DFT results

Compound; Symmetry; Method; Volume [Å³/atom]; measured
mercury palladium telluride HgPd4Te3; Imm2; DFT-r2SCAN; 21.2; -
barium manganese antimonide BaMn2Sb2; I4/mmm; DFT-r2SCAN; 28.2; -
LiEuSn intermetallic; Pnma; DFT-r2SCAN; 26.3; -
lithium strontium niobium oxide Li2Sr2Nb3O10; I4/mmm; r²SCAN+rVV10; 12.1; -
barium palladium germanide Ba2PdGe3; Fmmm; DFT-r2SCAN; 27.2; -
CaHo2ZrN4; I4/mmm; DFT-r2SCAN; 13.7; -
rubidium magnesium aluminum fluoride RbMgAlF6; Imma; r²SCAN+rVV10; 13.6; -
scandium indium telluride Sc2InTe; P6_3/mmc; DFT-r2SCAN; 25.5; -
MgCdGe2P4; I-4; DFT-r2SCAN; 22.2; -
cesium tin sulfide CsSnS3; P-1; r²SCAN+rVV10; 30.2; -
rucklidgeite (PbBi2Te4); R-3m; rev-vdW-DF2; 34.6; -
ilmenite-type MnGeO3; -; r²SCAN+U; 10.5; MnGeO3 (Pbca): volume = 12.20 Å³/atom (diffraction)